Simulation summary

With GFN1-xTB (tight binding), we obtain for Bi2Te2Se (Cm) a bulk modulus K of 52 GPa. As measured, Bi2Te2Se (alloy, R-3m) has a bulk modulus of 38.3 GPa (synchrotron powder diffraction). Calculations on the (0001) surface of Nb5Mo4 (P-3m1) (8.3 Å film) with DFT-r2SCAN yield an E_surf of 2.7 J m⁻². With DFT-PBEsol, we obtain for a (001) surface slab of platinum pernitride (PtN2) (about 12 Å thick, with Sb for the outermost N) a work function of 3.8 eV. Calculations on a (10-10)-oriented Nb2CoNi3 surface (P63/mmc) (12.3 Å film) with HISS yield a magnetization M of 0.8 Bohr magnetons per atom. Calculations on AuCu4Mg2Zn2 (Imm2) with SevenNet-l3i5 (machine-learned potential) yield a shear modulus (VRH average) of 23.07 GPa, a VRH Young's modulus of 63.99 GPa, a highest Gamma-point phonon wavenumber of the calculated cell of 304.6 cm^-1, a mixing enthalpy with respect to I4/mmm AuCu4Zn4 and I4/mmm AuCu4Mg4 of -29.87 meV atom⁻¹, a Hill-averaged Poisson ratio of 0.387 and a longitudinal sound velocity v_l (polycrystalline) of 3.946 km s⁻¹. With vdW-DF2, we obtain for LaScAgGa (F-43m) a density of electronic states g(E) within roughly 0.4 eV on either side of the Fermi level of 1.001 states/eV per atom. Calculations on neutral Vac(N) in cubic scandium mononitride (32-atom cell) with rev-vdW-DF2 yield a density of electronic states g(E) within roughly 0.4 eV on either side of the Fermi level of 0.142 states/eV per atom. With HSE12, we obtain for a (001)-oriented ordered Mg0.2Cd0.8O surface (I4/m) (4.6 Å film) an electron affinity χ of 3.6 eV.